Computed values

Task: estimate the r2SCAN meta-GGA result for tetragonal Zr2TiAg3 (#123).
Answer: volume 19 Å^3/atom

Q: What does PET-OMat-S (machine-learned potential) give for tetragonal LaCo12 (#139)?
A: The volume is 13 Å^3/atom.

Task: estimate the r2SCAN+D3(BJ) result for tetragonal EuRuAs (#129).
Answer: volume 20 Å^3/atom

Q: What does MACE-MPA-0 (machine-learned potential) give for Mg2NiGaO6 (R3) (-1% biaxial strain in the (0001) plane)?
A: The volume is 10 Å^3/atom.

Q: What does SevenNet-l3i5 (machine-learned potential) give for tetragonal Ir3Ag2Cu2 (#107)?
A: The volume is 15 Å^3/atom.

Task: estimate the rev-vdW-DF2 result for tetragonal Ba2CoZnN (#123).
Answer: volume 23 Å^3/atom

Task: estimate the EAM (force field) result for orthorhombic W2NiPt (#25) (under an applied pressure of 2 GPa).
Answer: volume 15 Å^3/atom

Task: estimate the MS0 result for tetragonal Mo6AlSi (#123).
Answer: volume 15 Å^3/atom

When C10H12N2O8S2 (P-1) at ambient pressure is measured, the volume is 10.53 Å³/atom (diffraction).
Q: What does HSE06+D3(BJ) give for triclinic C10H12N2O8S2 (#2) (under an applied pressure of 1 GPa)?
A: The volume is 10 Å^3/atom.

Q: What does optPBE-vdW give for Ba2CuCd4Al3 (P-4m2)?
A: The volume is 26 Å^3/atom.

Q: What does optPBE-vdW give for NbWCo10 (P312) (at 4.5 GPa)?
A: The volume is 11 Å^3/atom.

Task: estimate the PET-OMat-S (machine-learned potential) result for orthorhombic Rb4ZrTiSb4 (#23).
Answer: volume 43 Å^3/atom

Q: What does HSE06 hybrid DFT give for tetragonal BaSrTiS4 (#107)?
A: The volume is 24 Å^3/atom.

Q: What does r2SCAN meta-GGA give for hexagonal FeRh3 (#194) (remark: not the ground state)?
A: The volume is 14 Å^3/atom.

Q: What does rev-vdW-DF2 give for orthorhombic Pb3CdSe4 (#38) (under an applied pressure of 3 GPa)?
A: The volume is 26 Å^3/atom.

Task: estimate the GAM result for hexagonal Sr2Au2PAs (#187).
Answer: volume 25 Å^3/atom

Task: estimate the rev-vdW-DF2 result for monoclinic HfSn3S4Se2Te2 (#8).
Answer: volume 26 Å^3/atom

Q: What does AM05 give for cubic Na2IrBr6 (#225)?
A: The volume is 29 Å^3/atom.

Task: estimate the EAM (force field) result for orthorhombic AlCoAg14 (#65).
Answer: volume 17 Å^3/atom

Task: estimate the revM06 result for half-Heusler ThRhSb.
Answer: volume 25 Å^3/atom

Q: What does r2SCAN meta-GGA give for monoclinic LiAlSiGeO6 (#3) (+0.5% isotropic strain within the (010) plane)?
A: The volume is 14 Å^3/atom.

In experiments on SrS (Fm-3m) at ambient pressure, the volume is 27.27 Å³/atom (diffraction).
Q: What does r2SCAN meta-GGA give for B2 SrS (under an applied pressure of 1.5 GPa)?
A: The volume is 24 Å^3/atom.

Task: estimate the DFT (PBEsol) result for orthorhombic ScZr4In (#65).
Answer: volume 22 Å^3/atom

Q: What does DFT (PBEsol) give for orthorhombic MnFePtNi (#47) (under an applied pressure of 3 GPa)?
A: The volume is 12 Å^3/atom.